DFT results

At the MS-B86bl level, monoclinic Mg₄AuCu₂Al (C2/m, No. 12) (remark: doubtful: it includes the strain energy of another functional's geometry) shows a ΔH_f of -0.19 eV atom⁻¹. According to r2SCAN+rVV10, hexagonal PbSnSeTe (P6₃mc, No. 186) has a ΔH_f of -0.28 eV atom⁻¹. At the GGA-PBEsol level, tetragonal CrPt₄Pd₃ (I4/mmm, No. 139) shows a ΔH_f of -0.13 eV atom⁻¹. According to SevenNet-l3i5 (machine-learned potential), Re5In (Cmmm) has a ΔH_f of 0.34 eV atom⁻¹. At the BLYP level, rhombohedral K₂ScTlF₆ (R3, No. 146) (remark: doubtful: it includes the strain energy of another functional's geometry) shows a ΔH_f of -3.43 eV atom⁻¹. According to vdW-DF2, monoclinic SnPt₂SeS₂ (C2/m, No. 12) (remark: doubtful: it includes the strain energy of another functional's geometry) has a ΔH_f of -0.38 eV atom⁻¹. At the r2SCAN+D3(BJ) level, hexagonal TaMo₃Se₆Te₂ (P-6m2, No. 187) (remark: doubtful: it includes the strain energy of another functional's geometry) shows a ΔH_f of -0.62 eV atom⁻¹. According to SevenNet-0 (machine-learned potential), Sc2ZrTaN4 (P2/m) has a ΔH_f of -1.75 eV atom⁻¹. At the r²SCAN level, KAgO2 (Pmmm) shows a ΔH_f of -0.82 eV atom⁻¹. According to revTPSS, Ti2Ag3 (I4/mmm) (remark: doubtful: it includes the strain energy of another functional's geometry) has a ΔH_f of 0.09 eV atom⁻¹. According to GGA-PBEsol, tetragonal HoY₂O₄I (P4/mmm, No. 123) has a ΔH_f of -3.24 eV atom⁻¹. At the HSE level, trigonal Ga₃B₃As₄P₂ (P3m1, No. 156) (remark: doubtful: it includes the strain energy of another functional's geometry) shows a ΔH_f of -0.07 eV atom⁻¹. According to GGA-PBEsol, trigonal PbMoF₆ (P312, No. 149) has a ΔH_f of -2.38 eV atom⁻¹. According to AM05, hexagonal diplatinum silicide (Pt₂Si) (P6₃/mmc, No. 194) has a ΔH_f of -0.51 eV atom⁻¹. As measured, Pt2Si (I4/mmm) has a formation enthalpy of -190 kJ/mol, or -0.64 eV/atom (298.15 K, calorimetry). At the SCAN level, tetragonal Bi₂VAsO₈ (I-4, No. 82) shows a ΔH_f of -1.76 eV atom⁻¹. At the HSE level, trigonal NaSrLaBr₆ (P3, No. 143) shows a ΔH_f of -2.19 eV atom⁻¹.